A silver substitutional on indium (Ag_In) (site 2 of 2) in indium vanadate-I (1 in 4) was studied in RS-DDH, where its calculated width of the largest electronic gap close to EF equals 2.704 eV, its calculated ε(lowest unoccupied) − ε(highest occupied) equals 2.426 eV, its M_tot per cell equals 2 Bohr magnetons and its max. atomic spin moment ms equals 0.870 Bohr magnetons. An aluminum substitutional on lead (Al_Pb) (site 1 of 2) in rhombohedral HfO₆Pb₂Sn (R3, no. 146) (1 in 6) was studied in B1WC, where its calculated width of the largest electronic gap close to EF equals 1.217 eV, its calculated ε(lowest unoccupied) − ε(highest occupied) equals 1.154 eV, its M_tot per cell equals 1 Bohr magnetons and its max. atomic spin moment ms equals 0.318 Bohr magnetons. Within DD-r²SCANH, a neutral vacancy on the barium sublattice (V_Ba) (9-fold site) in orthorhombic Ba₂MgP₂ (Cmc2₁, no. 36) (30-atom cell) (remark: doubtful: the moment doesn't fit the electron count, so bands are partly filled on this k-mesh) is found to have a calculated width of the largest electronic gap close to EF of 1.300 eV, a calculated ε(lowest unoccupied) − ε(highest occupied) of 0.000 eV, a M_tot per cell of 1 Bohr magnetons and a max. atomic spin moment ms of 0.295 Bohr magnetons. Within SCAN+rVV10, rhombohedral C₄CuK₃N₄ (R3c, no. 161) is found to have a calculated width of the largest electronic gap close to EF of 4.468 eV and a calculated ε(lowest unoccupied) − ε(highest occupied) of 4.468 eV. Within hybrid DFT (HSE06), S substituting for Cl in Rb4AuI2Cl (P2/m) (1 in 4) is found to have a calculated width of the largest electronic gap close to EF of 2.366 eV, a calculated ε(lowest unoccupied) − ε(highest occupied) of 1.482 eV, a M_tot per cell of 1 Bohr magnetons and a max. atomic spin moment ms of 0.893 Bohr magnetons. Within hybrid DFT (HSE06), Sn substituting for Ge in ZnGePAs (I212121) (1 in 8) is found to have a calculated width of the largest electronic gap close to EF of 1.587 eV and a calculated ε(lowest unoccupied) − ε(highest occupied) of 1.587 eV. Within DFT (LDA), triclinic Al₃As₃Ga₅P₅ (P1, no. 1) is found to have a calculated width of the largest electronic gap close to EF of 0.450 eV and a calculated ε(lowest unoccupied) − ε(highest occupied) of 0.450 eV. A neutral F interstitial in RbHgBiBr6 (P312) (27-atom cell) was studied in DFT-PBEsol, where its calculated width of the largest electronic gap close to EF equals 1.759 eV and its calculated ε(lowest unoccupied) − ε(highest occupied) equals 0.305 eV. Experimentally, undoped SiO2 (phase not stated) has a band gap of 9.0 eV (indirect). Nb substituting for Si in beta-cristobalite SiO2 (I-42d) (1 in 16) was studied in DD-r²SCANH (remark: doubtful), where its calculated width of the largest electronic gap close to EF equals 5.747 eV. In experiments on undoped MgGeO3 (Pbca), the optical gap is 5.68 eV (polycrystal, 295 K, diffuse reflectance). A phosphorus substitutional on oxygen (P_O) (site 2 of 3) in clinoenstatite-type magnesium metagermanate (1 in 24) was studied in DFT (r2SCAN), where its calculated width of the largest electronic gap close to EF equals 1.059 eV and its calculated ε(lowest unoccupied) − ε(highest occupied) equals 1.059 eV. Within hybrid DFT (HSE06), Se substituting for W (5-fold site) in La2W2O9 (P-1) (1 in 4) is found to have a calculated width of the largest electronic gap close to EF of 4.998 eV and a calculated ε(lowest unoccupied) − ε(highest occupied) of 4.998 eV. In experiments on LuVO4 (I41/amd), the band gap is 3.87 eV (luminescence excitation spectra). Within DD-r²SCANH, scheelite-type lutetium orthovanadate is found to have a calculated width of the largest electronic gap close to EF of 5.024 eV and a calculated ε(lowest unoccupied) − ε(highest occupied) of 5.024 eV.